According to r2SCAN, HoWB4 in Pbam has a bulk modulus of 234 GPa.
At the HSE06, with r2SCAN's spin-orbit correction level, Hg2ZnS3 in Cmc21 shows a computed band gap in the photodiode of 1.27 eV.
At the r2SCAN+rVV10 level, the (210) surface of pyrite-type MgTe2 in Pa-3 shows a surface energy of 0.5 J/m².
At the r2SCAN+rVV10 level, the ordered AlSb0.5P0.5(110) surface in I-42d shows an ionization energy of 5.5 eV.
At the r2SCAN+rVV10 level, Ac3Mg2Zn9 in Immm shows a magnetic moment of 0.0 μB per atom.
According to r2SCAN+U, Cu2VO3(AsO4) in Cm has a shear modulus of 42 GPa and a Young's modulus of 110 GPa.
According to r2SCAN+rVV10, the Pb3SnTe4(001) surface in P4/mmm has a surface energy of 0.3 J/m².
According to r2SCAN, the (101) surface of CsAlTiO4 in Imm2 (remark: perhaps lowered by a distortion) has a surface energy of 1.0 J/m².
According to Boltzmann equation in r2SCAN, with Cd's mass set to 65.4, Cd2Sn2AsP3 in C2 (temperature: 300, mass of: Cd, mass: 65.4) has a mean lattice thermal conductivity at 300 K by the Boltzmann equation in r2SCAN, with one element's mass changed of 15.53 W/(m K), a lattice thermal conductivity in its best direction at 300 K by the Boltzmann equation in r2SCAN, with one element's mass changed of 16.78 W/(m K), a lattice thermal conductivity in its worst direction at 300 K by the Boltzmann equation in r2SCAN, with one element's mass changed of 14.19 W/(m K), a ratio of the best direction's lattice thermal conductivity to the worst's at 300 K by the Boltzmann equation in r2SCAN, with one element's mass changed of 1.18, a mean lattice thermal conductivity with one isotope of each element at 300 K by the Boltzmann equation in r2SCAN, with one element's mass changed of 15.94 W/(m K) and a mean width of the phonons, as a share of their frequency, at 300 K by the Boltzmann equation in r2SCAN, with one element's mass changed of 0.89 %.
At the r2SCAN level, MgBe2Te3 in Cmc21 (temperature: 300) shows a lattice thermal conductivity along c at 300 K by the Boltzmann equation in r2SCAN of 18.43 W/(m K).
According to a Pourbaix diagram (r2SCAN, with tabulated energies of ions and oxides), TiTa5C6 in C2/m (pH: 7) has a driving force to decompose in water at pH 7 and 1.23 V of 6.32 eV per atom, a share of its atoms other than O and H that dissolve or leave as gas at pH 7 and 1.23 V of 50 % and a volume of the solids with oxygen that it turns into at pH 7 and 1.23 V, over its own of 1.8.
At the r2SCAN level, the ThTiO4(001) surface in I41/a shows a surface energy of 1.1 J/m².